DFT results

Within r²SCAN+D3(BJ), ZrSe2I2 in C2/m is found to have an a-axis lattice constant of 7.297 Å, a lattice parameter b of 12.78 Å, a c of 7.507 Å, a volumetric mass density of 5.103 g/cm^3, a mean nearest-neighbour distance of 2.658 Å and a conventional unit-cell parameter β of 110.7 deg.
Within r²SCAN+D4, aluminium antimonate (AlSbO4) in Cmmm is found to have a theoretical bandgap energy of 2.7 eV.
barium titanium trisulfide (BaTiS3) in P4mm was studied in PBEsol, where its E_form equals -1.7 eV atom⁻¹.
Al3PAsSb in C222 (-1% uniaxial strain along [010]) was studied in r2SCAN, where its a-axis lattice constant equals 5.793 Å, its lattice parameter b equals 17.14 Å, its c equals 5.794 Å, its volumetric mass density equals 3.562 g/cm^3, its mean nearest-neighbour distance equals 2.455 Å and its smallest first-neighbour distance of antimony equals 2.607 Å.
Within HSE06, RhPt5 in C2/m (uniaxial [100] strain of +3.6%) (remark: without LO-TO splitting) is found to have a highest-frequency Γ mode without LO–TO splitting of 205 cm^-1.
CuBiSe2 in R3m was studied in PET-OMat-S (machine-learned potential), where its cell volume per atom equals 30 Å^3/atom.
Within LDA, aluminium arsenide (AlAs) in P4_2/mnm is found to have a relative energy vs. the sphalerite-type polymorph of 74.88 meV/atom.
Within OFR2, CsSrH2F in P4/mmm (+3% biaxial strain in the (001) plane, other dimensions held) is found to have an E(ε) − E(0) of 5.232 meV/atom and a mean in-plane stress (negative in compression) of 1.478 GPa.
Within optPBE-vdW, LuSnO2 in C2/m is found to have a cell volume per atom of 17 Å^3/atom.
KNa5H4F2 in Cmmm was studied in r²SCAN+D4, where its E_form equals -1.2 eV atom⁻¹.
Zn3AsCl3 in Pm was studied in r²SCAN+rVV10 (remark: doubtful: it includes the strain energy of another functional's geometry), where its E_form equals -0.9 eV atom⁻¹.
Ga4TeSe2S in Pm was studied in MACE-MPA-0+D3(BJ) (machine-learned potential), where its E_form equals -0.5 eV atom⁻¹.
VCu3 in Fm-3m was studied in HSE06, where its E_form equals 0.3 eV atom⁻¹.
Sr2CoZnO2Se2 in P3m1 (uniaxial [11-20] strain of -1.5%) was studied in r2SCAN (remark: not the ground state), where its wavenumber of the lowest-lying optical phonon at the Brillouin zone centre (negative if imaginary) equals 57.09 cm^-1.
Ti3InZn2 in P4/mmm was studied in HSE06, where its electronic DOS in a window of about ±0.2 eV centered on the Fermi energy equals 0.755 states/eV per atom.
Mg2SSe in P-4m2 (uniaxial [001] strain of -1.2%) was studied in r2SCAN, where its mean strain normal to the load axis equals 0.492 %.
NiW3B4 in Cm (+5.4% shear deformation between [100] and [010]) was studied in HSE06, where its theoretical bandgap energy equals 0.0 eV.
Within PBEsol, MgAuPdZn in F-43m is found to have a c44 of 68.77 GPa, a free-carrier plasma energy averaged over all directions of 8.267 eV, a direction-averaged ρλ of 8.209 10⁻¹⁶ Ω m² and a ν_VRH of 0.414.
In2Ga2Sb3As in P3m1 (+3% biaxial strain in the (0001) plane) was studied in PBEsol, where its cell volume per atom equals 31 Å^3/atom.
LaAlSb2S6 in R3m was studied in r²SCAN+D3(BJ) (remark: without LO-TO splitting), where its highest-frequency Γ mode without LO–TO splitting equals 346 cm^-1.
Within PET-OMat-S (machine-learned potential), zircon-type lutetium orthophosphate (uniaxial [001] strain of +3%) is found to have a lattice thermal conductivity at 300 K, averaged over x, y and z of 8.906 W/m-K, a 300 K lattice thermal conductivity (LTC) transverse to the c axis of 8.218 W/m-K, a κL along the c axis at 300 K of 10.28 W/m-K and a κl,avg (300 K, no isotope scattering) of 8.921 W/m-K. As measured, unstrained LuPO4 (I41/amd) has a thermal conductivity of 11.97 W/(m K) (polycrystal, 98% dense, 293 K, from thermal diffusivity and specific heat).
Tl3TeBr in C2/m (+3% biaxial (100) strain at constant perpendicular cell length) was studied in PBEsol, where its wavenumber of the lowest-lying optical phonon at the Brillouin zone centre (negative if imaginary) equals 16.39 cm^-1.
Within GFN1-xTB (tight binding), Ge5Si3 in Pm (remark: without LO-TO splitting) is found to have a highest-frequency Γ mode without LO–TO splitting of 329 cm^-1.
Sn4HgSeTe4 in R3m was studied in HSE06 (remark: doubtful), where its theoretical bandgap energy equals 0.4 eV.